Simulation summary

ordered ZnTe0.75S0.25 (P-43m) (-0.8% biaxial strain in the (001) plane) was studied in HSE06@PBE, where its theoretical smallest direct gap equals 1.953 eV.

TiMgO3 (R-3) (on the lattice of MgSiO3) was studied in DFT-r2SCAN, where its elastic constant C33 equals 447.1 GPa and its elastic constant C44 equals 133.6 GPa.

ordered ZnS0.5Se0.5 (P-4m2) was studied in DFT-PBEsol, where its energy relative to the P3m1 structure equals -4.21 meV/atom.

Within DFT-PBEsol, AlIr (P63/mmc) is found to have a volume of 15 Å³ per atom.

Within DFT-PBEsol, InScYN3 (P3m1) (-1% uniaxial strain along [0001]) is found to have a volume of 13 Å³ per atom.

Within GFN1-xTB (tight binding), In7BAs8 (Pmm2) (remark: without LO-TO splitting) is found to have a highest zone-center phonon frequency of 652 cm⁻¹.

Within DFT-PBE, Cd3S2Se (P3m1) is found to have a theoretical smallest direct gap of 0.658 eV.

ordered W0.5Mo0.5Se1.75Te0.25 (Pm) was studied in GFN1-xTB (tight binding) (remark: doubtful: it relaxed to a cell whose proportions differ from the given one's by over 8%), where its hole mass (harmonic mean over directions) equals 0.606 m_e.

FeRu (Cm) (-1% biaxial strain in the (001) plane) was studied in MACE-MPA-0 (machine-learned potential), where its volume equals 13 Å³ per atom.

Within DFT-PBEsol, ordered Ge0.5Si0.5O2 (P21) (-1.6% biaxial strain in the (001) plane) is found to have a mean electron effective mass of 0.55 electron masses.

Within PET-OMAD-S (machine-learned potential), SbAl2NP2 (I-4m2) (remark: without LO-TO splitting) is found to have a highest zone-center phonon frequency of 523 cm⁻¹.

Within DFT-PBE, Cr3PdN (Pm-3m) (remark: doubtful) is found to have a theoretical band gap of 0.0 eV.

Within DFT (LDA), NiCuSe2 (P3m1) (+2% biaxial strain in the (0001) plane) is found to have a density of states within about 0.4 eV of the Fermi level of 0.606 states/eV per atom.

Ge5Si11 (Pm) was studied in MS2, where its theoretical band gap equals 0.6 eV.

VNb3O8 (Cmmm) (-2% uniaxial strain along [010]) was studied in DFT-r2SCAN (remark: not the ground state), where its longest distance from O to its first shell of neighbours equals 2.083 Å and its mean transverse strain equals 0.414 %.

Within DFT-PBEsol, rutile VO2 (P42/mnm) is found to have a volume of 10 Å³ per atom. When it is measured, the volume is 9.77 Å³/atom (diffraction).

Al5Ga2As7 (C2) (+3% biaxial strain in the (100) plane) was studied in PBE0@PBE, where its theoretical band gap equals 2.4 eV.

WZrN2 (P-6) (-2% biaxial strain in the (0001) plane) was studied in PET-OMat-S (machine-learned potential), where its volume equals 12 Å³ per atom.

Within DFT-PBE, ordered Sc0.8In0.2N (R-3m) (+1.5% biaxial strain in the (10-10) plane) is found to have a lattice constant a of 3.225 Å, a lattice constant c of 39.87 Å, a density of 5.004 g/cm³, a mean distance to the nearest neighbour of 2.264 Å, a shortest distance from N to its first shell of neighbours of 2.247 Å and a longest distance from N to its first shell of neighbours of 2.362 Å.

Within DFT-PBEsol, Ba2CaTeO6 (Fm-3m) (at 3 GPa) is found to have a lattice constant a of 8.301 Å, a density of 6.251 g/cm³ and a mean distance to the nearest neighbour of 2.158 Å. Experiment gives Ba2CaTeO6 (cubic double perovskite (elpasolite type), Fm-3m) at ambient pressure a = 8.354 Å (single crystal, 293 K, single-crystal X-ray diffraction). Experiment gives Ba2CaTeO6 (perovskite-type, Fm-3m) at ambient pressure a density of 6.04 g/cm³ (X-ray density).

manganotapiolite (Ta2MnO6) was studied in PBE+U, where its lattice constant a equals 4.835 Å and its lattice constant c equals 9.383 Å. In experiments on it, a = 4.773, c = 9.31 Å (trirutile).

Hf4W3 (Imm2) was studied in r2SCAN+rVV10 (remark: doubtful: it includes the strain energy of another functional's geometry), where its formation energy equals 0.4 eV per atom.

Within DFT-PBE, GaCuBS4 (I-4) is found to have a density of 3.628 g/cm³, a mean distance to the nearest neighbour of 2.048 Å, a lattice constant a of 4.824 Å, a lattice constant c of 10.71 Å and a mean distance from the S site to its 3 nearest neighbours of 2.183 Å.

HfSiC2 (P63mc) was studied in DFT-PBEsol, where its density equals 7.391 g/cm³, its mean distance to the nearest neighbour equals 1.964 Å, its lattice constant a equals 3.281 Å, its lattice constant c equals 11.11 Å and its mean distance from the Hf site to its 4 nearest neighbours equals 2.122 Å.